{"formula": "CaF2-type CoSi₂", "case": "+1% uniaxial strain parallel to [111]", "xc": "r2SCAN meta-GGA", "average volume per atom [Å³ per atom]": 12.6, "measured": "unstrained CoSi2 (Fm-3m): volume 12.87 Å³/atom (diffraction)"}
{"formula": "CoNi₃Ge₄", "sg": "Pm", "case": "-3% uniaxial strain parallel to [001]", "xc": "DFT (PBEsol)", "average volume per atom [Å³ per atom]": 12.9}
{"formula": "MgZnO₂", "sg": "C2/m", "xc": "rigid-ion Morse (force field)", "average volume per atom [Å³ per atom]": 9.3}
{"formula": "CuPt-ordered InGaAs₂", "sg": "R3m", "case": "under biaxial strain of +1% in the (0001) plane", "xc": "DFT (PBEsol)", "average volume per atom [Å³ per atom]": 25.8}
{"formula": "TaNbO₅", "sg": "Pm", "xc": "SevenNet-0+D3(BJ) (machine-learned potential)", "average volume per atom [Å³ per atom]": 14.1}
{"formula": "LaErPAs", "sg": "R3m", "case": "+1% uniaxial strain parallel to [0001]", "xc": "SevenNet-0 (machine-learned potential)", "average volume per atom [Å³ per atom]": 25.8}
{"formula": "Li₂TaNbO₆", "sg": "R3", "case": "+2.4% uniaxial strain parallel to [112̄0]", "xc": "PET-OMat-S+D3(BJ) (machine-learned potential)", "average volume per atom [Å³ per atom]": 10.8}
{"formula": "Co2Ti4Ge5", "sg": "Ibam", "xc": "DFT (PBE)", "average volume per atom [Å³ per atom]": 14.7}
{"formula": "CoPt₃GeSi₃", "sg": "Pm", "case": "-0.75% uniaxial strain parallel to [100]", "xc": "DFT (PBE)", "average volume per atom [Å³ per atom]": 14.7}
{"formula": "Mo₂CoPdSi₂", "sg": "R3̄m", "xc": "DFT (PBEsol)", "average volume per atom [Å³ per atom]": 15.5}
{"formula": "beta-Ti", "xc": "SevenNet-0 (machine-learned potential)", "average volume per atom [Å³ per atom]": 17.2, "measured": "volume 17.68 Å³/atom (298 K, diffraction)"}
{"formula": "TiTa2NbN4", "sg": "R3m", "case": "at 6 GPa", "xc": "r2SCAN meta-GGA", "average volume per atom [Å³ per atom]": 10.2}